Simulation summary

Formula	Symmetry	System	Method	Remark	Result	observed
triclinic Cd4Zn2S3Te3	No. 1	neutral vacant S site (VS) (next to 3 Cd and 1 Zn), 24-atom supercell, elemental reference states	PET-OMAD-S (machine-learned potential)	-	E_form 2.9 eV	-
AgCu8In3	P3m1	neutral In vacancy (next to 12 Cu and 4 In), 36-atom cell	r²SCAN	-	mean radial shift ⟨Δr⟩ of the defect's first neighbours (negative if inward) -0.054 angstrom; largest host-atom relaxation distance 0.309 angstrom	-
MgMoN2	P63/mmc	Se substituting for N, 1 in 16	AM05	-	calculated gap between the highest occupied and lowest unoccupied levels 0.000 eV	-
monoclinic GaAl2N3	No. 12	neutral Ga-on-Al antisite (GaAl) (site 1 of 2), periodic cell with 48 atoms	HSE	-	mean radial shift ⟨Δr⟩ of the defect's first neighbours (negative if inward) 0.036 angstrom; largest host-atom relaxation distance 0.039 angstrom	-
trigonal Zr2TiVS8	No. 164	substitutional Cl on the S site (Cl_S) (site 1 of 4), on 1 of 24 sublattice sites	r²SCAN0	doubtful: the cells may differ in a second way, such as a distortion that only some of them made, so their differences needn't come from the stated change	max. atomic spin moment m_s 1.545 μ_B	-
monoclinic Ge3Si4C3	No. 8	-	r²SCAN	-	lattice parameter a 11.55 angstrom; cell length b 3.399 angstrom; length of lattice vector c 8.659 angstrom	-
monoclinic Nb4CoRu3Al2	No. 5	-	HLE17	-	DOS within ~0.4 eV of E_F 0.941 states/eV per atom	-
trigonal MnFeGe	No. 157	substitutional Al on the Ge site (AlGe) (next to 6 Fe and 3 Mn), on 1 of 9 sublattice sites	BEEF-vdW	-	DOS within ~0.4 eV of E_F 0.765 states/eV per atom; near-E_F spin polarization -38.02 %; cell spin magnetic moment 43.99 μ_B; max. atomic spin moment m_s 3.116 μ_B	-
trigonal CuAl5	No. 164	neutral vacant Al site (VAl) (site 2 of 3), supercell of 24 atoms, under copper-rich conditions	r²SCAN	-	E_form 0.6 eV	-
monoclinic Co2Cu5(100) surface	No. 12	t_film = 12.3 Å	GGA-PBEsol	-	⟨d_NN⟩ 2.422 angstrom; vertical distance between the film's topmost and bottommost nuclei 11.58 angstrom; minimum atomic pair distance r_min 2.311 angstrom	-
orthorhombic W2MoReS8	No. 44	substitutional Sb on the W site (SbW), on 1 of 4 sublattice sites	r²SCAN+rVV10	doubtful: the average over energy may be far from the value at the Fermi level itself, and can even change the other way	DOS within ~0.4 eV of E_F 0.336 states/eV per atom	-
triclinic ordered RbAlSe1.5S0.5	No. 1	-	GGA-PBEsol	-	extinction coefficient k at 193 nm 1.737; orientationally averaged refractive index in the long-wavelength limit 1.993	-
tetragonal Rh2AgGa2	No. 127	neutral vacant Ag site (VAg), periodic cell with 30 atoms	GGA-PBEsol	-	DOS within ~0.4 eV of E_F 0.375 states/eV per atom	-
orthorhombic BiInS3	No. 62	-	vdW-DF-cx	-	calculated largest spacing between adjacent energy levels near the Fermi level 1.478 eV; calculated gap between the highest occupied and lowest unoccupied levels 1.478 eV	BiInS3 (Pnma): band gap = 1.3 eV (film, 500 nm, optical absorption)
monoclinic ZrVS4(010) surface	No. 7	t_film = 18.1 Å	r²SCAN	-	max. atomic spin moment m_s 1.657 μ_B	-
cubic Pd2AgSe4	No. 227	-	SCAN+rVV10	-	DOS within ~0.4 eV of E_F 0.485 states/eV per atom	-